DFT results

Compound & Symmetry & Case & experiment & Theory & Result \\
\hline
Fe6PtNi & I4/mmm & - & - & PBEsol+SOC & magnetic moment per atom 1.97 μB/atom \\
orthorhombic Ir5Zn3 & Cmmm & - & - & vdW-DF2 & atomic volume 15.6 Å³ per atom \\
Heusler MnPd2Sb & - & - & - & PBEsol & minimum optical phonon frequency ω_min at the Γ point (imaginary modes negative) 99.13 cm^-1 \\
Ag2NiAl4 & R-3m & - & - & PBEsol & elastic tensor component C33 195.8 GPa; elastic tensor component C44 34.21 GPa; Poisson's ratio (Hill) 0.361; isotropic aggregate VP 5.268 km s⁻¹; vt (polycrystal) 2.455 km s⁻¹; elastic Debye temperature θD 328.8 K \\
MgCdZn2O4 & R3m & -2% uniaxial strain along [0001] & - & MACE-MPA-0 (machine-learned potential) & atomic volume 13.3 Å³ per atom \\
ZrTiO4 & P-421m & -1% uniaxial strain along [001] & unstrained ZrTiO4 (alloy, Pbcn): band gap 3.65 eV (diffuse reflectance at room temperature) & PBEsol & calculated energy band gap 2.33 eV \\
tetragonal CoPd2Ni2 & I4mm & - & - & EAM (force field) & minimum optical phonon frequency ω_min at the Γ point (imaginary modes negative) 90.60 cm^-1 \\
monoclinic Al4PAsSb2 & Cm & - & - & HSE06 & calculated energy band gap 1.50 eV \\